With MACE-MPA-0 (machine-learned potential), we obtain for tetragonal Zn3WZr4 in P4/mmm, tetragonal a formation energy from the elements of -0.19 eV per atom. Measurements on Bi2S3 (Pnma) find a formation enthalpy of -143.1 kJ/mol (298 K, tabulated standard enthalpy of formation). Calculations on bismuthinite (bismuth(III) sulfide) in Pnma, orthorhombic with MACE-MPA-0 (machine-learned potential) (remark: doubtful: it includes the strain energy of another functional's geometry) yield a formation energy from the elements of -0.35 eV per atom. With rev-vdW-DF2, we obtain for monoclinic Bi4Sb2Se9 in C2/m, monoclinic a formation energy from the elements of -0.34 eV per atom. Calculations on rhombohedral Al12NiCu3Nb8 in R-3m, rhombohedral with GGA-PBEsol yield a formation energy from the elements of -0.44 eV per atom. Calculations on orthorhombic HgP2 in Pna21, orthorhombic with GAM (remark: doubtful: it includes the strain energy of another functional's geometry) yield a formation energy from the elements of 0.19 eV per atom. Calculations on monoclinic SnVS4 in P2/c, monoclinic with HSE06+D3(BJ) (remark: doubtful: it includes the strain energy of another functional's geometry) yield a formation energy from the elements of -0.75 eV per atom. Experiment gives NiLa3 (Pnma) a formation enthalpy of -52.1 kJ/mol. With GGA-PBEsol, we obtain for orthorhombic NiLa3 in Pnma, orthorhombic a formation energy from the elements of -0.17 eV per atom. Calculations on rhombohedral Cu3Ir2 in R-3m, rhombohedral with r²SCAN yield a formation energy from the elements of 0.07 eV per atom. With GGA-PBEsol, we obtain for YbZnSn in P63mc a formation energy from the elements of -0.57 eV per atom. With r²SCAN+SOC, we obtain for cubic Pt2ScY in Fm-3m, cubic a formation energy from the elements of -1.23 eV per atom. Calculations on tetragonal ScSr2O3F in P4/nmm, tetragonal with HSE06 yield a formation energy from the elements of -3.40 eV per atom. With HSE06, we obtain for Hf5Si4 in P63/mcm a formation energy from the elements of -0.78 eV per atom. Calculations on tetragonal Cd4Rb2Cs2Sb3As in I4mm, tetragonal with GGA-PBEsol yield a formation energy from the elements of -0.39 eV per atom. Calculations on trigonal ordered Sn0.75Si0.25O2 in P3m1, trigonal with r²SCAN yield a formation energy from the elements of -1.72 eV per atom. Calculations on triclinic Cu13Au2 in P-1, triclinic with PET-OMAD-S (machine-learned potential) yield a formation energy from the elements of -0.01 eV per atom. As measured, CsC8 (phase not stated) has a formation enthalpy of -84.5 kJ/mol, or -0.0973 eV/atom (from graphite and excess metal). With GGA-PBEsol, we obtain for hexagonal CsC8 (cesium graphite) in P6/mmm, hexagonal a formation energy from the elements of -0.09 eV per atom.